- α-KHF₂, uniaxially strained by -0.75% along [100]: GGA-PBE atomic volume 14.2 Å³ per atom; vs experimental value: unstrained KHF2 (I4/mcm): volume = 13.68 Å³/atom (diffraction)
- Sc₃InAl₂N₆ [Cm, monoclinic], ε_biax = +1.5% in the (001) plane, all other strains zero: r2SCAN+D3(BJ) calculated bandgap energy 1.61 eV
- Ru₃CoAl₆ [P3m1, trigonal], [11̄00] axis strained by +1%, remaining dimensions unchanged: GGA-PBE mean density of states in a window of roughly ±0.2 eV centred on EF 0.516 states/eV per atom
- Ir₁₁Ni [P6̄m2, hexagonal], uniaxially strained by -1.2% along [11̄00]: GGA-PBE unit cell dimension a 2.714 Å, c-axis length 26.55 Å, D_calc 21.15 g/cm3, nearest-neighbor distance averaged over all atoms 2.684 Å, minimum first-shell coordination distance d_min of Ir 2.595 Å, maximum first-shell Ir–neighbour separation r_max 2.748 Å
- rock-salt SrS: GGA-PBE calculated bandgap energy 2.52 eV; vs experimental value: band gap = 4.1 eV (298 K)
- GaAl₂N₃ [Cm, monoclinic], Cm ordering, 39% unlike pairs: GGA-PBEsol calculated bandgap energy 3.23 eV; vs experimental value: GaAl2N3 (alloy, P63mc): band gap = 4.87 eV (film, optical transmittance and reflectance)
- LuVHg [Fmm2]: GGA-PBE maximum local spin moment 2.354 μB
- MnCoB₂ [I4̄m2, tetragonal]: PET-OMat-S (machine-learned potential) lowest optical-branch frequency at the BZ center (negative for an imaginary mode) 184.9 1/cm